SevenNet-l3i5 (machine-learned potential) predicts that Lu₂MgS₄ [Fd3̄m] has a volume of 23.8 Å³/atom. In the lab, it shows a volume of 23.44 Å³/atom (diffraction).
DFT-LDA predicts that the (0 0 1) facet of villiaumite (NaF) (d_slab = 11.6 Å) (remark: doubtful: it includes the strain energy of another functional's geometry) has a surface energy of 0.42 J/m2.